Simulation summary

Crystal	Symmetry	System	Theory	Remark	Result	measured
tetragonal BaAl2TiO6	P4/mmm	using the BaAl2HfO6 cell parameters	DFT-r2SCAN	-	calculated minimum direct energy gap 1.036 eV	-
rhombohedral Li2TaNbO6	R-3	[1-100] axis strained uniaxially by -2%	PW91	-	energy difference ΔE with respect to the unstrained lattice 2.985 meV per atom; uniaxial tensile stress (negative in compression) -4.351 GPa	-
orthorhombic MnFePd2	Pmmm	-	DFT-PBE	not the ground state	volume 14 Å³ per atom	-
monoclinic KRbBi2F8	P2/m	-	DFT-PBEsol	doubtful	hole effective mass m_h* harmonically averaged over directions 2.925 mₑ	-
tetragonal MnFeCo3Ni3	P4mm	-	DFT-r2SCAN	-	total magnetic moment per atom 1.7 μB/atom	-
ZrTiO4	P-4m2	-	r²SCANh	-	calculated E_g 3.6 eV	ZrTiO4 (alloy, Pbcn): band gap 3.65 eV (diffuse reflectance at room temperature)
trigonal Ga2NP	P3m1	ε_biax = +1.5% in the (0001) plane	DFT-PBE	-	unit-cell edge length a 3.608 Å; lattice parameter c 5.862 Å; density 4.635 g/cm3; nearest-neighbor distance averaged over all atoms 2.101 Å; minimum first-shell distance around N 1.979 Å; longest N–X distance (X = first-shell neighbor) 2.154 Å	-
rhombohedral Si7Ge3Sn4	R3m	under an applied pressure of 1.5 GPa	DFT (LDA)	-	volume 23 Å³ per atom	-
Zr2SSe2Te	-	two-dimensional crystal, biaxially strained in plane by +1%	SevenNet-l3i5 (machine-learned potential)	-	energy difference ΔE with respect to the unstrained lattice 1.610 meV per atom; mean normal membrane stress (tension positive) 0.602 N/m	-
WMo2Si6	C222	+1% uniaxial strain along [100]	DFT-PBEsol	-	unit-cell edge length a 4.623 Å; cell length b 7.915 Å; lattice parameter c 6.559 Å; density 7.532 g/cm3; nearest-neighbor distance averaged over all atoms 2.547 Å; minimum first-shell distance around Si 2.536 Å	-
MoTe2	-	sheet, -1% uniaxial strain in its plane, at right angles to a shortest lattice vector	DFT-PBE	-	electron work function 4.5 eV	-
monoclinic HfSnS2Se2	Pm	ε_biax = +1.6% in the (100) plane	vdW-DF	-	volume 28 Å³ per atom	-